DFT results

At the HSE06 level, KTlS (P3m1) shows a c13 of 9.05 GPa, a c33 of 24.27 GPa, a c44 of 6.50 GPa, a Poisson's ratio (Hill) of 0.285, a longitudinal sound velocity vl (polycrystalline) of 2.287 km/s and a S-wave velocity of the polycrystalline material of 1.254 km/s.
At the revM06 level, Si₃Ge₂Sn (I4̄m2) shows a calculated band gap of 1.90 eV.
At the TASK level, LaAu4Sn (P6/mmm) shows a calculated band gap of 0.00 eV.
According to MACE-MPA-0 (machine-learned potential), MoRhP (P6̄2m) has a Voigt–Reuss–Hill shear modulus of 98.60 GPa, a VRH Young's modulus of 266.8 GPa, a c11 of 431.8 GPa, a c12 of 261.6 GPa, a c13 of 234.7 GPa and a c33 of 400.9 GPa.
According to r2SCAN, Ag₂CuPS₄ (I4̄) (remark: without LO-TO splitting) has a highest optical phonon frequency at Γ of 479 cm⁻¹.
At the PBEsol+U level, NiO (R3̄m) shows a calculated band gap of 3.58 eV. Measurements on it find a band gap of 4.0 eV (powder, O K-edge x-ray emission and absorption).
According to PBEsol, YAlN₂ (P2/m) has a volume per atom of 11.5 Å3/atom.
At the r2SCAN level, ordered Mg₀.₂Cd₀.₈S₀.₄Se₀.₆ (R3m) (-1.5% uniaxial strain parallel to [0001]) (remark: without LO-TO splitting) shows a highest optical phonon frequency at Γ of 323 cm⁻¹.